Calculated properties

A15 Nb3Au by DFT-r2SCAN → K_0 194 GPa
Al4GeSb2Te [No. 121] by WC (remark: doubtful: it includes the strain energy of another functional's geometry) → formation energy -0.15 eV per atom
Y2ZnAl [No. 44] by DFT-PBEsol → DOS within ~0.2 eV of E_F 0.848 states/eV per atom, average v_F 2.822 10⁵ m/s, Hill shear modulus 28.65 GPa, isotropic Young's modulus in the Voigt–Reuss–Hill (VRH) scheme 74.53 GPa, ħω_p (directional average) 3.216 eV, direction-averaged ρλ 17.16 10⁻¹⁶ Ω m²
CaAg2Se2 [No. 139] by MS0 → median energy of optical excitations 3.781 eV
Li2GaScO4 [No. 10] by vdW-DF3-opt1 → average volume per atom 9.4 Å^3/atom
CdPb3S4 [No. 160], P = 0.5 GPa by SevenNet-0 (machine-learned potential) (remark: without LO-TO splitting) → highest phonon wavenumber at q = 0 (without LO–TO splitting) 266 cm⁻¹
NbVRu [I4mm] by RPA@r2SCAN → formation energy -0.24 eV per atom
Sr2Bi2O7 [No. 74], under uniaxial strain of -2.4% in the [001] direction, other dimensions fixed by optB88-vdW → strain energy 5.214 meV atom⁻¹, σ_uniaxial (tensile > 0) -4.478 GPa
YCoSn2 [No. 63] by DFT-PBEsol → K_0 98 GPa
HfTaPdSi2 [No. 8] by BEEF-vdW → DOS within ~0.4 eV of E_F 0.348 states/eV per atom, Hf2PdSi2–Ta2PdSi2 mixing energy (Immm endmembers as reference) -16.38 meV atom⁻¹
Y2LuF3Br6 [No. 12] by r2SCAN+rVV10 → electron effective mass 0.71 m_e
1T-NbTe2 [No. 164], uniaxial strain ∥ [1-100]: -1% by r2SCAN+D3(BJ) → average volume per atom 26.8 Å^3/atom [measured: unstrained NbTe2 (C2/m): volume = 26.20 Å³/atom (diffraction)]
Mg2CdZnSe4 [Amm2] by PET-OMAD-S+D3(BJ) (machine-learned potential) → K_0 54 GPa
PtAu2Zn3 [No. 123] by HISS → calculated E_gap 0.00 eV
AlB4N5 [No. 119], -1.5% biaxial strain parallel to (001) by DFT-r2SCAN → out-of-plane strain normal to (001) 0.715 %
Cs2KNaOAt2 [No. 71] by AM05 → mean electronic dielectric constant ε_∞ 3.438, direction-averaged n(0) 1.854